Computed values

formula; symmetry; case; theory; remark; result; measured
Li2MgTi2N4; P-4m2; -; r²SCAN; -; average volume per atom 11.0 Å³/atom; -
PuNi; Cmcm; -; r²SCAN; -; enthalpy of formation -0.20 eV atom⁻¹; -
SmRh6Ge4; P-6m2; -; r²SCAN; 4f moments left out; net magnetization 0.00 μB/atom; saturation moment per atom = 0.03091 μB (0.4 K, magnetisation)
LiAlS2; F-43m; substitutional P impurity at the S site; r2SCAN, against HSE06's band edges; -; "donor level below the CBM 1.20 eV; EA − EV 0.72 eV; ionization energy of the deepest defect level, measured from the nearer band edge 0.49 eV"; -
BaAlSiH; P3m1; face: (0 0 1); r²SCAN; -; "average surface energy γ_avg of the Wulff particle 0.90 J m-2; Wulff shape flatness 1"; -
monoclinic Na2CO3 (001) surface; -; alternative termination; r2SCAN+rVV10; may be polar; surface energy σ 1.05 J m-2; -
PbCdBr3; R-3; -; r2SCAN+rVV10; -; enthalpy of formation -0.80 eV atom⁻¹; -
H2N–Si–Si(O)–H surface dimer under −0.5% strain; -; -; Quantum ESPRESSO (PBE, equivalent core); -; "Si 2p CLS (left atom) 0.47 eV; shift in 2p binding energy of the Si atom on the right 0.65 eV"; -
YTiSi; P4/nmm; -; GGA-PBE; -; net magnetization 0.06 μB/atom; -
CsPt2Ge; R-3m; -; GGA-PBE; -; "density 8.84 g/cm^3; signed distance to the hull of all other phases (positive above) -1 meV atom⁻¹; atomisation energy per atom 4.18 eV atom⁻¹; DOS at the Fermi level 0.47 per eV per atom"; -
MnAl; P4/nmm; -; GGA-PBE; -; enthalpy of formation -0.17 eV atom⁻¹; MnAl (phase not stated): formation enthalpy = -43.4 kJ/mol
K2SrTa2O7; I4/mmm; -; r²SCAN; -; "self-trapped hole (STH) binding energy 0.68 eV; energy of the self-trapped hole level above the valence band maximum 1.96 eV"; -
LaAl2Ge2; P-3m1; (10-12) surface; GGA-PBE; -; surface energy σ 0.72 J m-2; -
Y2MgTe4; Fd-3m; -; an optimally tuned hybrid (PBE-based); -; "optimally tuned short-range exact-exchange fraction 39.9 %; mean-square spread of the Wannier orbital chosen for optimal tuning 3.17 Å²"; -
CdAlBSe4; I-4; -; GW (G0W0 from r2SCAN); -; calculated band gap 3.58 eV; -
Ni3Pd2Sb6 (0001) surface; P-3m1; -; learned potential, on a structure that it relaxed and DFT didn't; -; "carbon adatom adsorption energy Ead predicted by an ML potential on its own relaxed structure 4.25 eV; ΔE_ads of CH3 (ML potential for both geometry optimisation and energy) 0.59 eV; carbon adsorption energy minus CH3 adsorption energy, relaxed and evaluated with a machine-learning interatomic potential 3.66 eV"; -
Mg(pyz)2(SiF6) under +1.25% strain; -; -; our DFT code (rVV10); -; "largest free sphere diameter Df 3.65 Å; binding energy Eb of adsorbed CO2 48.4 kJ/mol; binding energy Eb of adsorbed C2H2 53.6 kJ/mol"; -
InSe, doped with 10^17.45 cm⁻³ Cd, grown at 650 °C with anion share 1; -; -; our DFT code (r2SCAN); -; "log10 of the hole concentration in cm⁻³ 17.33; log10 of the solubility limit in cm⁻³ 17.59; supersaturation of the dopant -0.0287 eV"; -
Mg2TiO3; P63/mmc; -; r²SCAN; -; "density 4.29 g/cm^3; signed distance to the hull of all other phases (positive above) 39 meV atom⁻¹; atomisation energy per atom 5.65 eV atom⁻¹"; -
A15 V3Si; Pm-3n; -; r²SCAN; -; average volume per atom 12.8 Å³/atom; volume = 13.30 Å³/atom (diffraction)
LaThN2; R-3m; -; GGA-PBE; -; enthalpy of formation -1.47 eV atom⁻¹; -
Sr3MgAl8; P4/mmm; -; r²SCAN; -; "density 2.86 g/cm^3; signed distance to the hull of all other phases (positive above) 33 meV atom⁻¹; atomisation energy per atom 3.22 eV atom⁻¹; DOS at the Fermi level 0.37 per eV per atom"; -
SrLu11Ir12; P4/mmm; -; r²SCAN; -; enthalpy of formation -0.92 eV atom⁻¹; -
Zr9Pb2C8 (0001) surface; R-3m; -; r2SCAN+rVV10; -; work function Φ 4.90 eV; -
NbN on 2.5 nm HfO2 and 0.4 nm SiO2, oxygen plane with 3 N, contact plane with 4 Ir; -; -; GGA-PBE; -; ideal work of separation 5.45 J m-2; -
CaCd4Cl10; R-3m; -; r2SCAN+rVV10; -; "density 3.71 g/cm^3; signed distance to the hull of all other phases (positive above) 12 meV atom⁻¹; atomisation energy per atom 3.07 eV atom⁻¹"; -
LiAlSnSe4; I-4; -; r2SCAN+rVV10; -; net magnetization 0.00 μB/atom; -
RbCoO2; I-42d; neutral O monovacancy; r²SCAN; -; vacancy-induced change in total magnetic moment 0.00 μB; -
NdNi2Sb2; Pnma; -; r²SCAN; -; average volume per atom 19.8 Å³/atom; -
TlBiBrCl5; C2/m; (100) surface; vdW-DF3-opt2; -; surface energy σ 0.10 J m-2; -
TON-type SiO2 with 12 CH2 bridges; -; -; our DFT code (rVV10); -; "index of refraction 1.625; ε_static 3.96; density 1.69 g/cm^3"; -
HfO2: polar orthorhombic HfO2 with 1 N, 1 Y and 1 H added, and 1 Hf and 1 O removed, in charge state −1, structure d422b7; -; -; our DFT code (PBEsol); -; energy change from the start -0.70 eV; -